{"compound": "HgAlTeBr", "space_group": "P3m1", "method": "MACE-MPA-0 (machine-learned potential)", "remark": "doubtful: it relaxed to a cell whose proportions differ from the given one's by over 8%; without LO-TO splitting", "highest-frequency Γ mode without LO–TO splitting [cm^-1]": 425}
{"compound": "ZrSe5", "space_group": "Cmcm", "system": "-1.6% uniaxial strain along [001]", "method": "optPBE-vdW", "total energy per atom referenced to zero strain [meV atom⁻¹]": 1.528, "uniaxial tensile stress (negative in compression) [GPa]": -1.090}
{"compound": "ordered HgS0.75Se0.25", "space_group": "I4/mmm", "method": "LAK", "average volume per atom [Å³/atom]": 24}
{"compound": "CdMg3S2Te2", "space_group": "Pm", "system": "+1.5% biaxial strain in the (001) plane, other dimensions held", "method": "HISS", "calculated band-gap energy [eV]": 2.2}
{"compound": "Zn2Sb2O7", "space_group": "C2/c", "method": "DFT-LDA", "electron effective mass m* [m0]": 0.26}
{"compound": "SrMgAu2Si2", "space_group": "P-3m1", "system": "on the lattice of SrMgCu2Si2", "method": "HSE", "remark": "without LO-TO splitting", "highest-frequency Γ mode without LO–TO splitting [cm^-1]": 342}
{"compound": "SrAl2O4", "space_group": "Pnma", "method": "DD-r2SCANH", "calculated direct gap Eg,dir [eV]": 7.792, "measured": "SrAl2O4 (P21): optical gap = 6.5 eV (onset of fundamental absorption in VUV spectra)"}
{"compound": "Ti2Co", "space_group": "I4/mmm", "system": "at 2 GPa", "method": "r2SCAN+rVV10", "magnetic moment [μB per atom]": 0.2}
{"compound": "Zn3MoN4", "space_group": "Pmn21", "method": "r²SCAN", "remark": "without LO-TO splitting", "highest-frequency Γ mode without LO–TO splitting [cm^-1]": 848}
{"compound": "Ga2PAs", "space_group": "Cm", "method": "GFN1-xTB (tight binding)", "average volume per atom [Å³/atom]": 23}
{"compound": "AlBNP", "space_group": "P3m1", "system": "+0.75% equibiaxial strain in (0001)", "method": "HSE", "calculated band-gap energy [eV]": 2.2}
{"compound": "Sr2Mg2Au2Si3Ge", "space_group": "C2", "method": "HSE12+SOC", "average volume per atom [Å³/atom]": 21}
{"compound": "Rh3Ga2Al", "space_group": "P4/mmm", "system": "in the Co3Ga2Al lattice", "method": "AM05", "mean density of states in a window of roughly ±0.2 eV centred on EF [states/eV per atom]": 0.269}
{"compound": "Sr2Ru4Si2AsP", "space_group": "Amm2", "method": "HSE", "incompressibility [GPa]": 86}
{"compound": "Sc3Rh2Zn", "space_group": "P4/mmm", "method": "GGA-PBEsol", "mean density of states in a window of roughly ±0.2 eV centred on EF [states/eV per atom]": 0.478, "Voigt–Reuss–Hill shear modulus [GPa]": 53.31, "aggregate Young's modulus Y (VRH) [GPa]": 139.2, "C11 [GPa]": 187.2, "C12 [GPa]": 95.27, "C13 [GPa]": 88.05}
{"compound": "Sr3SSe2", "space_group": "P-3m1", "system": "at 2 GPa", "method": "HSE", "calculated direct gap Eg,dir [eV]": 3.677}